Simulation summary

With HSE06, we obtain for RbHCl₂ [I4/mcm, No. 140] a calculated band gap Eg of 6.74 eV. With LDA, we obtain for RbHgBiBr₃Cl₃ [P1, No. 1] a calculated minimum direct band gap of 2.660 eV. Calculations on intermetallic HfCuGa [P6̄m2, No. 187] with LDA yield an E_f of -0.45 eV per atom. In experiments on PbSe (Fm-3m), the volume is 28.67 Å³/atom (298 K, diffraction). Calculations on rocksalt lead(II) selenide [Fm3̄m, No. 225] with PBEsol yield a volume of 28.4 Å³ per atom. With OFR2, we obtain for intermetallic LaTiPt₂Zn [I4̄m2, No. 119] a volume of 19.4 Å³ per atom. Calculations on PdGeS4 [P2/m] (at 4 GPa) with r2SCAN+rVV10 yield a volume of 18.0 Å³ per atom. With r2SCAN+D4, we obtain for MgZn₇S₈ (magnesium zinc sulfide) [P3m1, No. 156] a directionally averaged hole effective mass (harmonic mean) of 0.479 m_e. Calculations on AgCuIn₂Te₄ (silver copper indium telluride) [I4̄2m, No. 121] (+2% equibiaxial strain in (001)) with r2SCAN yield a lattice constant a of 6.498 Å, a unit cell dimension c of 12.33 Å, a density of 5.814 g cm⁻³, an average distance from each atom to its closest neighbor of 2.679 Å, a d_min(Cu–first shell) of 2.587 Å and a maximum distance from Cu to its first-shell neighbors of 2.587 Å. Measurements on SnCl2 (Pnma) find a band gap of 3.9 eV. With TASK, we obtain for tin(II) chloride [C2/m, No. 12] a calculated minimum direct band gap of 3.598 eV. Calculations on NaPS [P21/m] with r2SCAN yield a directionally averaged hole effective mass (harmonic mean) of 0.446 m_e. With WC, we obtain for YPt₂Ge₂ (yttrium platinum germanide) [I4/mmm, No. 139] a volume of 18.3 Å³ per atom. Calculations on NbVW [P-3m1] with HSE06 yield a lowest zone-centre optic mode frequency (negative when imaginary) of 134.0 1/cm. Calculations on Al₄SnSiS₂ [I4̄, No. 82] with r2SCAN-L yield a directionally averaged hole effective mass (harmonic mean) of 0.434 m_e. Calculations on HfSn₃S₇Se [R3m, No. 160] with PBEsol (remark: doubtful) yield a mean high-frequency relative permittivity of 8.994, an average lattice thermal conductivity at 300 K of 2.319 W/(m K), a κL (⊥ c, 300 K) of 2.098 W/(m K), a κL along the c axis at 300 K of 2.762 W/(m K), a directionally averaged lattice thermal conductivity at 300 K without isotope scattering of 2.337 W/(m K) and a n_avg (long-wavelength limit, mean over directions) of 2.999. Calculations on Zr₂SnS₅Se [P3m1, No. 156] with r2SCAN+D3(BJ) yield a density of 4.292 g cm⁻³, an average distance from each atom to its closest neighbor of 2.579 Å, a lattice constant a of 3.686 Å, a unit cell dimension c of 17.77 Å and an avg. NN distance at the Zr site (6 neighbors) of 2.592 Å. Calculations on ScGaAl2N4 [Cmmm] (at 16 GPa) with r2SCAN yield a volume of 8.9 Å³ per atom. Calculations on copper monoselenide [C2/m, No. 12] with HSE06 yield a calculated band gap Eg of 0.00 eV. With PET-OMAD-S (machine-learned potential), we obtain for Ga₂Al₃N₅ (gallium aluminum nitride) [R3m, No. 160] a volume of 10.8 Å³ per atom. Calculations on MgHg₂ZnS₄ (magnesium mercury zinc sulfide) [R3m, No. 160] with HISS yield a single-crystal elastic constant C13 of 46.54 GPa, a single-crystal elastic constant C33 of 115.7 GPa, a single-crystal elastic constant C44 of 19.37 GPa, a Poisson's ratio (Hill) of 0.352, a polycrystalline longitudinal elastic wave velocity vl of 4.178 km s⁻¹ and a transverse elastic wave velocity in the polycrystal of 1.999 km s⁻¹. Calculations on LuH₂S₂Cl [P2₁/m, No. 11] with PBEsol yield a mean high-frequency relative permittivity of 4.629 and a n_avg (long-wavelength limit, mean over directions) of 2.152. Calculations on CsRbSe (cesium rubidium selenide) [F4̄3m, No. 216] with rSCAN yield an E_f of -1.21 eV per atom. Calculations on AcAg₂BS₄ [I222, No. 23] with PBEsol yield an electron effective mass m* of 0.57 m_e. Calculations on B₄N₂PAs [P3m1, No. 156] with PET-OMat-S (machine-learned potential) (remark: without LO-TO splitting) yield a highest Γ-point phonon frequency of 995 1/cm. With HSE06, we obtain for Ti₂CN [P6₃/mmc, No. 194] a calculated band gap Eg of 0.00 eV. Calculations on SiCl4 [I-42m] with SevenNet-l3i5+D3(BJ) (machine-learned potential) yield a lowest zone-centre optic mode frequency (negative when imaginary) of 51.34 1/cm. With AM05, we obtain for Na2H6GeO6 [R-3] a mean high-frequency relative permittivity of 2.760, a n_avg (long-wavelength limit, mean over directions) of 1.661 and a Δn (ne − no) of 0.037. Calculations on GaSc3SeTe5 [Pm] with r2SCAN+rVV10 (remark: without LO-TO splitting) yield a highest Γ-point phonon frequency of 268 1/cm. With LDA (VWN), we obtain for Fe₂CoGe (iron cobalt germanide) [P4/mmm, No. 123] (+1% equibiaxial strain in (100)) a near-Fermi-level density of states (DOS, window half-width ≈ 0.2 eV) of 0.989 states/eV per atom, an avg. Fermi velocity vF of 1.773 10⁵ m/s, a spin polarization around the Fermi energy of -70.73 % and a highest spin moment of any atom of 2.343 μB. Measurements on AgInO2 (R-3m) find a volume of 14.63 Å³/atom (diffraction). With PBEsol, we obtain for 3R-silver indium oxide (remark: doubtful: it relaxed to a cell whose proportions differ from the given one's by over 8%) a volume of 14.7 Å³ per atom. With PBEsol, we obtain for intermetallic Cr₃W₅ [Im3̄m, No. 229] a Poisson's ratio (Hill) of 0.292, a polycrystalline longitudinal elastic wave velocity vl of 5.627 km s⁻¹, a transverse elastic wave velocity in the polycrystal of 3.051 km s⁻¹ and an elastic Debye temperature θD of 419.6 K. Calculations on intermetallic ZrAgAl [P6̄m2, No. 187] with BLYP (remark: without LO-TO splitting) yield a highest Γ-point phonon frequency of 279 1/cm. With r2SCAN+SOC, we obtain for Zr3Rh [Pm-3n] a volume of 19.9 Å³ per atom.